formula  space group  system  theory  result  measured
ordered In0.25Al0.75N  Pm  +1% biaxial strain in the (001) plane  HSE06@PBE  calculated minimum vertical band gap 3.279 eV  -
orthorhombic SrMoO3  -  +1.5% uniaxial strain along [001]  PBEsol  strain energy 1.661 meV per atom; uniaxial stress σ (positive in tension) 2.853 GPa  -
RhSn2  Fm-3m  -  MACE-MPA-0 (machine-learned potential)  ΔEf -0.43 eV/atom  -
Eu2MnH6  P-3m1  on the lattice of Eu2MgH6  PBEsol+U+SOC  calculated energy band gap 0.00 eV  -
Ca2MgPt4Ge3  P-4m2  -1% biaxial strain in the (110) plane  PET-OMat-S (machine-learned potential)  mean atomic volume 19.3 Å³ per atom  -
MnRu2In3  P4/mmm  -  r2SCAN  mean atomic volume 16.9 Å³ per atom  -
ScGe2SbTe5  P3m1  -  LDA  conduction-band effective mass 0.21 m_e  -
α-GeTe  R3m  +3% shear strain between [1-100] and [11-20]  r2SCAN  strain energy 2.893 meV per atom; τ 1.104 GPa  -
ordered WSi1.5Ge0.5  Amm2  -1.2% uniaxial strain along [100]  PET-OMAD-S (machine-learned potential)  strain energy 2.588 meV per atom; uniaxial stress σ (positive in tension) -5.077 GPa  -
SeO3  Ama2  -  HSE06+D3  mean atomic volume 15.3 Å³ per atom  SeO3 (P-421c): volume 15.32 Å³/atom (diffraction)
ordered Hf0.25Zr0.25Ti0.5NiSi  Cm  +0.8% uniaxial strain along [100]  PBEsol  density of states within about 0.4 eV of the Fermi energy 0.699 states/eV per atom; strain energy 0.103 meV per atom; uniaxial stress σ (positive in tension) 0.544 GPa  -
NiAuPd3Al  P-6m2  -  TASK  calculated energy band gap 0.00 eV  -
CrNi2Al  Fm-3m  -  PBEsol+SOC  density of states within about 0.2 eV of the Fermi energy 0.886 states/eV per atom; largest local spin magnetic moment μ_spin 2.527 μB; largest absolute orbital contribution to an atom's magnetic moment 0.018 μB  -
UFe2P2  P4/nmm  +1.5% biaxial strain in the (001) plane, other dimensions held  MACE-MPA-0 (machine-learned potential)  minimum optical phonon frequency ω_min at the Γ point (imaginary modes negative) 56.64 cm⁻¹  -
KHCl2  R-3m  on the lattice of KHBr2  PBEsol  B0 4 GPa  -
Sc3Ni2Ag  P4/mmm  +1.2% biaxial strain in the (100) plane  OFR2  density of states within about 0.2 eV of the Fermi energy 0.729 states/eV per atom  -
Cr8Al  I4/mmm  +1% uniaxial strain along [001], other dimensions held  PBEsol  calculated energy band gap 0.00 eV  -
Ta3PdNi2  P4/mmm  -  HSE06  mean atomic volume 14.7 Å³ per atom  -
Ta8Pt  I4/mmm  -  EAM (force field)  minimum optical phonon frequency ω_min at the Γ point (imaginary modes negative) 60.54 cm⁻¹  -
HfCu4Cd  F-43m  -  HSE06  density of states within about 0.2 eV of the Fermi energy 0.098 states/eV per atom; arithmetic mean of the Voigt and Reuss shear moduli 69.97 GPa; VRH Young's modulus 177.7 GPa; C11 209.0 GPa; C12 88.21 GPa; C44 77.17 GPa  -
InAl2PSb2  Cm  -  OFR2  calculated energy band gap 0.73 eV  -
Ca2Ir4ZnSi3  P-4m2  -  HSE06  ΔEf -0.88 eV/atom  -
COS  R3m  at 2 GPa  r²SCAN+D3(BJ)  mean atomic volume 17.6 Å³ per atom  -
Ba2ZnBi2  Ibam  -1.2% uniaxial strain along [010]  r2SCAN  strain energy 1.192 meV per atom; uniaxial stress σ (positive in tension) -0.775 GPa  -